Calculated properties

| Crystal | Space group | Functional | Remark | Result | experiment |
|---|---|---|---|---|---|
| orthorhombic Ba2MgTeS2 | Pnma | DFT-r2SCAN | - | magnetization M 0.00 μ_B/atom | - |
| cubic CsPbAsSe3 | P213 | r2SCAN+rVV10 | - | atomic volume 37.1 A^3/atom | - |
| FeGaO3 | Cm | r2SCAN+U | - | maximum on-site magnetic moment 3.97 μB; saturation magnetization 0.00 T; energy advantage of parallel spin alignment over the best alternative arrangement -151.7 meV per magnetic atom | FeGaO3 (Pc2_1n, Pna21): ordered moment = 4.5 μB (for Fe, Fe2 site); FeGaO3 (orthorhombic Pc2_1n, Pna21): saturation moment per atom = 0.09 μB (ceramic, 5 K, vibrating sample magnetometry) |
| orthorhombic KVSi2O6 | Pnma | r2SCAN+U+rVV10 | - | maximum on-site magnetic moment 1.41 μB; saturation magnetization 0.00 T; energy advantage of parallel spin alignment over the best alternative arrangement -56 meV per magnetic atom | - |
| triclinic ScCrF5 | P-1 | r2SCAN+U | the magnetic order is undecided | maximum on-site magnetic moment 3.05 μB; saturation magnetization 0.44 T; energy advantage of parallel spin alignment over the best alternative arrangement 0.0 meV per magnetic atom | - |
| orthorhombic AgTiO3 | Cmmm | DFT-HSE06 | - | calculated density 5.83 g cm⁻³; ΔE vs. competing phases 175 meV atom⁻¹ | - |
| La2Yb2Te5 | Pnma | r2SCAN+rVV10 | the magnetic order is undecided | magnetization M 0.01 μ_B/atom | - |
| orthorhombic BeMn2F6 | Ccce | r2SCAN+U | - | shear modulus 32 GPa; Young's modulus E 86 GPa | - |
| orthorhombic ordered Sc0.75Ga0.25N | Pmn21 | DFT-r2SCAN | - | atomic volume 11.5 A^3/atom | - |
| orthorhombic lithium tetrahydrogallate | Pnma | DFT-r2SCAN | - | magnetization M 0.00 μ_B/atom | - |
| orthorhombic Sc2GaP | Cmcm | the RPA on formation and cohesion (on r2SCAN's orbitals) | - | formation energy in the random phase approximation -1.11 eV/atom; RPA cohesive energy 4.60 eV/atom | - |
| Cr2CN | P63/mmc | DFT-r2SCAN | - | maximum on-site magnetic moment 1.85 μB; saturation magnetization 0.00 T; absolute spin polarisation at the Fermi level 0.00 %; energy advantage of parallel spin alignment over the best alternative arrangement -148.9 meV per magnetic atom | - |
| orthorhombic InSi6 | Cmmm | DFT-r2SCAN | - | magnetization M 0.00 μ_B/atom | - |
| trigonal AgSbTeO6 | P-31c | r2SCANh | - | magnetization M 0.00 μ_B/atom | - |
| trigonal Zr9CoPd9Pb8Bi | P31m | DFT-r2SCAN | - | formation energy -0.56 eV/atom | - |
| monoclinic BiWO4 | C2/m | r2SCAN+U | - | formation energy -1.79 eV/atom | - |